DFT (PBEsol) gives HfZrCa2O6 [P4/mmm] an effective mass of electrons of 0.51 m₀. DFT (PBEsol) predicts that NbAs [I4_1md] (+3% uniaxial strain along [100]) (remark: without LO-TO splitting) has a highest Γ-point phonon frequency of 267 1/cm. In experiments on unstrained NbAs (body-centred tetragonal, non-centrosymmetric (C4v), I41md), the highest zone-centre phonon is 275 cm⁻¹ (single crystal, 300 K, Raman spectroscopy). HSE06@PBE gives Bi2OTe2 [P4/nmm] a calculated direct band gap of 1.211 eV. LDA (VWN) gives Nb3TaCP3 [R3m] an electronic DOS in a window of about ±0.2 eV centered on the Fermi energy of 0.553 states/eV per atom.